DFT results

S substituting for Cl in a sheet of VOCl (25% S) was studied in DFT-HSE06, where its net magnetic moment of the simulation cell (spin only) equals 7 μB and its maximum local spin moment equals 1.844 μB. The (111) surface of C [Fd-3m] (12.3 Å film, hydrogen-capped) was studied in DFT-PBE, where its surface energy γ relative to the bulk crystal and gas-phase H2 equals -1.051 J/m². wurtzite CdSe was studied in PBE+D3(BJ), where its calculated largest gap near EF equals 0.817 eV and its calculated gap between the highest occupied and lowest unoccupied levels equals 0.817 eV. Experimentally, CdSe (P63mc) has a band gap of 1.74 eV (300 K). A neutral Ti monovacancy (V_Ti) (next to 6 N) in Ti4CN3 [Pm-3m, No. 221] (32-atom cell) was studied in DFT-PBEsol, where its mean outward relaxation of the nearest neighbours around the defect equals 0.056 Å and its maximum host-atom displacement equals 0.056 Å. Within MACE-MPA-0 (machine-learned potential), the (100) surface of SnSiO4 [P-421m] (9.1 Å film) is found to have a surface energy per unit area of 0.84 J/m². Within DFT-PBEsol, a neutral C interstitial in TaSi2 [P3112] (27-atom cell) is found to have an average DOS within approximately ±0.4 eV of the Fermi level of 0.290 states/eV per atom. Within HSE06@PBE, zinc blende SiGe (110) [F-43m, No. 216] (21.8 Å film, hydrogen-capped) is found to have an electron affinity of 3.38 eV. Within DFT-PBEsol, a neutral In monovacancy (V_In) in AgInSTe [R3m, No. 160] (28-atom cell, from the pure elements) is found to have a defect formation energy of 1.20 eV. The (100) surface of cadmium zinc selenide (CdZn4Se5) [I-4m2, No. 119] (4.1 Å film) was studied in DFT-PBE, where its ⟨dNN⟩ equals 2.422 Å, its film thickness t from the outermost nuclear positions equals 2.598 Å and its shortest nearest-neighbor distance equals 2.396 Å. Within DFT-PBE, the (110) surface of PdNiZn2 intermetallic [Pmmm, No. 47] (6.5 Å film) is found to have an average DOS within approximately ±0.2 eV of the Fermi level of 0.391 states/eV per atom. thenardite (Na2SO4) was studied in DFT-r2SCAN, where its calculated density equals 2.699 g cm⁻³, its ⟨dNN⟩ equals 1.724 Å, its a-axis lattice constant equals 5.856 Å, its b lattice parameter equals 9.732 Å, its c equals 12.27 Å and its average distance between S and its 4 nearest neighbours equals 1.484 Å. Experimentally, it has a density of 2.664 g/cm³ (thenardite) and a = 5.868, b = 9.829, c = 12.302 Å (diffraction, on the paper's own axes). A neutral Ge monovacancy (V_Ge) (site 3 of 7) in Ge7Si3 [R3m, No. 160] (30-atom cell) was studied in DFT-PBEsol, where its mean outward relaxation of the nearest neighbours around the defect equals -0.380 Å and its maximum host-atom displacement equals 0.465 Å. The (11-20) surface of AgZn3 intermetallic [P-6m2, No. 187] (4.3 Å film) was studied in MACE-MPA-0 (machine-learned potential), where its surface energy per unit area equals 0.78 J/m². Within DFT-PBE, HfN [P63/mmc] (remark: doubtful) is found to have an average Fermi velocity of 4.945 10⁵ m/s. Within PET-OMat-S+D3(BJ) (machine-learned potential), a sheet of InGaSe2 [Cm] (1 layer) is found to have a cleaving energy of 0.30 J/m². Within DFT-PBEsol, a neutral Mg monovacancy (V_Mg) (4-fold site) in Mg3H2Cl4 [I4/mmm, No. 139] (36-atom cell) is found to have a mean outward relaxation of the nearest neighbours around the defect of 0.430 Å and a maximum host-atom displacement of 0.430 Å.